According to r2SCAN+D3(BJ), carbon (C) (I4/mmm, #139) has a density of 2.751 g/cm³, a mean distance to the nearest neighbour of 1.485 Å, a lattice constant a of 1.793 Å, a lattice constant c of 9.023 Å and a mean distance from the C site to its first shell of neighbours of 1.485 Å. In experiments on C (fcc), the density is 3.515 g/cm³. At the DFT-PBEsol level, CoRu6 (R-3m, #166) shows a density of 12.13 g/cm³, a mean distance to the nearest neighbour of 2.611 Å, a lattice constant a of 2.649 Å, a lattice constant c of 44.95 Å and a mean distance from the Ru site to its 12 nearest neighbours of 2.646 Å. According to DFT-PBEsol, Ti5Pb3 (Cmmm, #65) has a density of 9.427 g/cm³, a mean distance to the nearest neighbour of 2.827 Å, a lattice constant a of 6.841 Å, a lattice constant b of 9.410 Å, a lattice constant c of 4.712 Å and a mean distance from the Pb site to its 12 nearest neighbours of 3.056 Å. According to DFT-HSE06, Li2HgSiSSe3 (P1, #1) (P1 atomic arrangement with 50% mixed pairs) has a density of 4.569 g/cm³, a mean distance to the nearest neighbour of 2.321 Å, a lattice constant a of 6.931 Å, a lattice constant b of 6.951 Å and a lattice constant c of 8.114 Å. According to r2SCAN+D3(BJ), Sb3AsS3 (R-3m) has a density of 5.090 g/cm³, a mean distance to the nearest neighbour of 2.700 Å, a lattice constant a of 3.918 Å, a lattice constant c of 78.96 Å and a mean distance from the S site to its first shell of neighbours of 2.771 Å. At the DFT-r2SCAN level, KAgPtF6 (P312) shows a density of 4.819 g/cm³, a mean distance to the nearest neighbour of 2.087 Å, a lattice constant a of 6.010 Å, a lattice constant c of 5.025 Å and a mean distance from the K site to its 6 nearest neighbours of 2.652 Å. At the DFT-r2SCAN level, Rb2NaTa3S9 (P-3m1) shows a density of 4.979 g/cm³, a mean distance to the nearest neighbour of 2.623 Å, a lattice constant a of 6.858 Å, a lattice constant c of 8.396 Å and a mean distance from the S site to its 2 nearest neighbours of 2.424 Å. According to DFT-r2SCAN, TiCo3Al5 (Imm2) has a density of 4.468 g/cm³, a mean distance to the nearest neighbour of 2.376 Å, a lattice constant a of 4.126 Å, a lattice constant b of 11.05 Å, a lattice constant c of 5.862 Å and a mean distance from the Co site to its 8 nearest neighbours of 2.449 Å. At the DFT-PBEsol level, UPSe (P4/nmm, #129) shows a density of 9.754 g/cm³, a mean distance to the nearest neighbour of 2.792 Å, a lattice constant a of 3.826 Å, a lattice constant c of 8.092 Å and a mean distance from the Se site to its 5 nearest neighbours of 2.874 Å. Measurements on it find a = 3.951, c = 8.185 Å (diffraction). According to DFT-r2SCAN, IrNi4 (Immm) has a density of 12.37 g/cm³, a mean distance to the nearest neighbour of 2.451 Å, a lattice constant a of 2.554 Å, a lattice constant b of 3.563 Å, a lattice constant c of 12.60 Å and a mean distance from the Ir site to its 12 nearest neighbours of 2.557 Å. According to DFT-r2SCAN, V11Ir (Immm, #71) has a density of 7.874 g/cm³, a mean distance to the nearest neighbour of 2.540 Å, a lattice constant a of 4.241 Å, a lattice constant b of 5.966 Å, a lattice constant c of 12.55 Å and a mean distance from the Ir site to its 8 nearest neighbours of 2.599 Å. At the DFT-PBEsol level, V (P63/mmc) shows a density of 6.343 g/cm³, a mean distance to the nearest neighbour of 2.593 Å, a lattice constant a of 2.593 Å, a lattice constant c of 9.163 Å and a mean distance from the V site to its 12 nearest neighbours of 2.665 Å. As measured, V (Im-3m) has a density of 6 g/cm³ (298 K). At the HSE06+D3 level, As4S2TeSeCl4 (Cm, #8) shows a density of 3.742 g/cm³, a mean distance to the nearest neighbour of 2.396 Å, a lattice constant a of 26.12 Å, a lattice constant b of 3.613 Å, a lattice constant c of 6.887 Å and a β of the conventional cell of 103.4 °. At the DFT-r2SCAN level, Mg3Hg2ZnTe6 (Cm, #8) shows a density of 5.406 g/cm³, a mean distance to the nearest neighbour of 2.753 Å, a lattice constant a of 19.76 Å, a lattice constant b of 4.559 Å, a lattice constant c of 9.149 Å and a β of the conventional cell of 103.4 °. According to DFT-r2SCAN, Pt4SiGe3 (Pmm2, #25) has a density of 10.67 g/cm³, a mean distance to the nearest neighbour of 2.447 Å, a lattice constant a of 2.812 Å, a lattice constant b of 4.006 Å, a lattice constant c of 14.18 Å and a mean distance from the Pt site to its 4 nearest neighbours of 2.537 Å. According to r2SCAN+D3(BJ), InAl3S4 (P63mc) has a density of 2.966 g/cm³, a mean distance to the nearest neighbour of 2.360 Å, a lattice constant a of 3.625 Å, a lattice constant c of 31.88 Å and a mean distance from the S site to its 3 nearest neighbours of 2.360 Å. At the DFT-r2SCAN level, Ca2SiSe4 (Cmmm, #65) shows a density of 3.695 g/cm³, a mean distance to the nearest neighbour of 2.639 Å, a lattice constant a of 8.575 Å, a lattice constant b of 11.59 Å, a lattice constant c of 3.834 Å and a mean distance from the Si site to its 6 nearest neighbours of 2.551 Å. According to DFT-HSE06, Au3NbSe3Te (R3m, #160) has a density of 7.520 g/cm³, a mean distance to the nearest neighbour of 2.541 Å, a lattice constant a of 8.804 Å, a lattice constant c of 10.35 Å and a mean distance from the Au site to its 6 nearest neighbours of 2.774 Å. According to rev-vdW-DF2, Ag2TeBr6 (R-3) has a density of 5.209 g/cm³, a mean distance to the nearest neighbour of 2.768 Å, a lattice constant a of 7.042 Å, a lattice constant c of 18.32 Å and a mean distance from the Ag site to its 3 nearest neighbours of 2.809 Å. At the rVV10 level, C10Br22 (P-1, #2) (remark: doubtful: the cells may differ in a second way, such as a distortion that only some of them made, so their differences needn't come from the stated change) shows a density of 3.980 g/cm³, a mean distance to the nearest neighbour of 1.826 Å, a lattice constant a of 6.481 Å, a lattice constant b of 6.613 Å, a lattice constant c of 19.74 Å and a mean distance from the Br site to its first shell of neighbours of 1.980 Å. At the DFT-PBEsol level, InAl3N2P2 (Cmm2) shows a density of 3.727 g/cm³, a mean distance to the nearest neighbour of 2.086 Å, a lattice constant a of 6.991 Å, a lattice constant b of 7.251 Å, a lattice constant c of 5.023 Å and a mean distance from the P site to its 4 nearest neighbours of 2.347 Å. At the DFT-r2SCAN level, TaZn2 (Fd-3m, #227) shows a density of 11.87 g/cm³, a mean distance to the nearest neighbour of 2.632 Å, a lattice constant a of 7.039 Å and a mean distance from the Zn site to its 6 nearest neighbours of 2.489 Å. According to DFT-r2SCAN, ZnSc2O (R-3m, #166) has a density of 4.671 g/cm³, a mean distance to the nearest neighbour of 2.392 Å, a lattice constant a of 3.209 Å, a lattice constant c of 20.48 Å and a mean distance from the Zn site to its 12 nearest neighbours of 3.023 Å. At the r2SCAN+D3(BJ) level, Pd2SiS6 (C2/m, #12) shows a density of 4.259 g/cm³, a mean distance to the nearest neighbour of 2.327 Å, a lattice constant a of 14.83 Å, a lattice constant b of 3.398 Å, a lattice constant c of 6.888 Å and a β of the conventional cell of 103.2 °. At the DFT-PBEsol level, SrAuBiSe3 (P21/m, #11) shows a density of 7.940 g/cm³, a mean distance to the nearest neighbour of 2.768 Å, a lattice constant a of 8.246 Å, a lattice constant b of 4.061 Å, a lattice constant c of 9.793 Å and a β of the conventional cell of 111.3 °. At the DFT-HSE06 level, Ca2ScNbO6 (Fm-3m, #225) shows a density of 4.079 g/cm³, a mean distance to the nearest neighbour of 2.137 Å, a lattice constant a of 7.996 Å and a mean distance from the Ca site to its 12 nearest neighbours of 2.828 Å. At the DFT-PBEsol level, ZnPd2In (Fm-3m, #225) shows a density of 10.52 g/cm³, a mean distance to the nearest neighbour of 2.721 Å, a lattice constant a of 6.284 Å and a mean distance from the Zn site to its 8 nearest neighbours of 2.721 Å. According to DFT-HSE06, CaIn2CdCl6 (R3, #146) has a density of 3.346 g/cm³, a mean distance to the nearest neighbour of 2.769 Å, a lattice constant a of 7.464 Å, a lattice constant c of 18.36 Å and a mean distance from the Cd site to its 6 nearest neighbours of 2.651 Å. According to DFT-r2SCAN, In4Al3N6Sb (R3m) has a density of 5.697 g/cm³, a mean distance to the nearest neighbour of 2.046 Å, a lattice constant a of 3.352 Å, a lattice constant c of 67.06 Å and a mean distance from the N site to its 4 nearest neighbours of 2.065 Å. At the DFT-r2SCAN level, ZrAgGa (P-62m, #189) shows a density of 8.045 g/cm³, a mean distance to the nearest neighbour of 2.706 Å, a lattice constant a of 6.793 Å, a lattice constant c of 4.165 Å and a mean distance from the Ga site to its 12 nearest neighbours of 2.965 Å. According to DFT-r2SCAN, LaNi4In (Cmmm, #65) has a density of 8.536 g/cm³, a mean distance to the nearest neighbour of 2.546 Å, a lattice constant a of 5.149 Å, a lattice constant b of 8.973 Å, a lattice constant c of 4.114 Å and a mean distance from the Ni site to its first shell of neighbours of 2.675 Å. At the DFT-r2SCAN level, Ti3Sn (Pm-3m, #221) ((001) plane strained biaxially by -1.6%) shows a density of 6.130 g/cm³, a mean distance to the nearest neighbour of 2.890 Å, a shortest distance from Ti to its first shell of neighbours of 2.890 Å, a longest distance from Ti to its first shell of neighbours of 2.949 Å and a strain normal to the (001) plane of 2.366 %. In experiments on unstrained Ti3Sn (P63/mmc), the density is 6 g/cm³.